Calculated properties

| formula | symmetry | theory | volume [Å³ per atom] | experiment |
|---|---|---|---|---|
| InSbS$_{2}$ | No. 1 | r²SCAN | 27 | - |
| InCd$_{2}$AgS$_{4}$ | No. 31 | r²SCAN | 25 | - |
| NbS$_{2}$Br$_{2}$ | No. 2 | r2SCAN+rVV10 | 24 | - |
| Sn$_{2}$RuHf$_{6}$ | No. 189 | r²SCAN | 21 | - |
| Ti$_{2}$LiN$_{3}$ | No. 71 | r²SCAN | 9 | - |
| TiCuKTe$_{3}$ | No. 20 | r²SCAN | 33 | - |
| wurtzite InAs | P63mc | r2SCAN+rVV10 | 28 | InAs (F-43m): volume = 27.79 Å³/atom (diffraction) |
| LiVO3 | R3c | r²SCAN | 9 | - |
| BeMgSe$_{2}$ | No. 122 | r2SCAN+rVV10 | 21 | - |
| CuP$_{2}$ | No. 205 | r²SCAN | 15 | CuP2 (P21/c): volume = 16.14 Å³/atom (diffraction) |
| RuZr$_{6}$As$_{2}$ | No. 189 | r²SCAN | 20 | - |
| NaCuHfSe3 | Cmcm | r2SCAN+rVV10 | 21 | NaCuHfSe3 (Pnma): volume = 22.00 Å³/atom (diffraction) |